Computed values

formula & symmetry & system & theory & remark & result & expt. \\
\hline
AgCuMgSnTe4 & I-4 & - & GW (G₀W₀@HSE06) & - & calculated E$_{g}$^dir 0.891 eV & - \\
HfTiNS & P-3m1 & - & PBEsol & - & atomic volume 13 A^3/atom & - \\
RbAgGaF$_{5}$ (rubidium silver gallium fluoride) & Pmmm, orthorhombic & - & r²SCAN+D4 & doubtful & hole effective mass (harmonic mean over directions) 6.953 m_e & - \\
ordered Mg$_{0.5}$Zn$_{0.5}$S & Pmc2$_{1}$, orthorhombic & - & PBEsol & - & calculated E$_{g}$^dir 2.634 eV & - \\
Si2Te3 & P-31m & - & r²SCAN+rVV10 & - & atomic volume 28 A^3/atom & - \\
intermetallic CaZn$_{2}$GaAl & I$\bar{4}$m2, tetragonal & - & PBEsol & - & atomic volume 18 A^3/atom & - \\
Ta3MoW4 & P4/mmm & - & LDA & - & electronic density of states near the Fermi level (within about 0.2 eV) 0.461 states/eV per atom & - \\
Ti3Cu4 & I4/mmm & -0.5% uniaxial strain along [001] & MACE-MPA-0 (machine-learned potential) & - & atomic volume 14 A^3/atom & unstrained Ti3Cu4 (I4/mmm): volume = 13.86 Å³/atom (diffraction) \\